An atomically thin sheet of Bi2Sb4Te9 [C2/m] (1-layer slab) was studied in LDA (remark: doubtful: it includes the strain energy of another functional's geometry), where its formation enthalpy equals -0.1 eV atom⁻¹.

Within PBEsol, neutral Se on the Pd site in PdSe (palladium(II) selenide) [P-3m1] (supercell of 36 atoms) is found to have a density of states N(E) averaged over approximately EF ± 0.4 eV of 0.529 states/eV per atom.

Within AM05, neutral Mo on the Nb site (site 2 of 2) in NbMoN2 [P3m1] (pure-element reservoirs, 32-atom supercell) (remark: doubtful: it includes the strain energy of another functional's geometry) is found to have an E_f of 1.1 eV.

PtCo3Al4 [P4/mmm] was studied in revPBE, where its density of states N(E) averaged over approximately EF ± 0.4 eV equals 0.427 states/eV per atom.

Within PBEsol, the (010) facet of Pb2ZrTiO6 (PZT 50/50) [Amm2] (12.0 Å thin film) is found to have a surface energy per unit area of 0.8 J m⁻².

Within LDA, neutral Zn on the Te site in Zn2SeTe [P3m1] (pure-element reservoirs, 36-atom supercell) (remark: doubtful: it includes the strain energy of another functional's geometry) is found to have an E_f of 3.4 eV.

Within HSE06@PBE, the (11-20) surface of In2GaAlN4 [P3m1] (8.4 Å film) is found to have an electron affinity (EA) of 4.5 eV.

Within LDA, Cd incorporated on the Al sublattice (next to 10 Al and 2 Ni) in NiAl3 (nickel trialuminide) [Cmmm] (1 out of 24) is found to have a density of states N(E) averaged over approximately EF ± 0.4 eV of 0.429 states/eV per atom.

Within PBE+D3(BJ), Ga2TeSe [P3m1] is found to have a lattice parameter a of 3.935 Å, a length of lattice vector c of 16.15 Å, a mass density of 5.308 g cm⁻³, an avg. NN distance rNN of 2.512 Å and a mean interlayer distance of 8.073 Å.

Within PET-OMat-S (machine-learned potential), neutral C on the Si site in wurtzite silicon carbide (C-rich limit, 36-atom supercell) is found to have an E_f of 3.0 eV.

Within r2SCAN+D3(BJ)-ATM, the neutral Cu vacancy in vulcanite copper monotelluride [Pmmn] (supercell of 32 atoms) is found to have a density of states N(E) averaged over approximately EF ± 0.4 eV of 0.406 states/eV per atom.

Within PBEsol, a neutral Ge vacancy (site 1 of 2) in Ge3N4 [P31c] (28-atom cell) is found to have an avg. 1NN radial relaxation around the defect (+ outward, − inward) of 0.029 Å and a largest host-atom relaxation distance of 0.315 Å.

MnFeNi [I4mm] was studied in MEAM (force field) (remark: not the ground state), where its shear modulus (VRH average) equals 54.01 GPa, its isotropic Young's modulus in the Voigt–Reuss–Hill (VRH) scheme equals 145.8 GPa, its single-crystal elastic constant C11 equals 263.8 GPa, its single-crystal elastic constant C12 equals 83.84 GPa, its single-crystal elastic constant C13 equals 136.6 GPa and its single-crystal elastic constant C33 equals 211.0 GPa. As measured, MnFeNi (alloy, Fm-3m) has a shear modulus of 76.1 GPa (293 K).

Within PBEsol, O incorporated on the N sublattice (5-fold site) in Mg3VN3 [Cmcm] (1 out of 12) is found to have a substitutional energy of -2.4 eV.

A sheet of As [Cmce] (3 layers) was studied in LDA, where its IP equals 4.6 eV.

Within PBE, the (110) facet of LuNbO4 (lutetium niobate) [I4_1/amd] (5.0 Å thin film) is found to have an IP of 7.2 eV.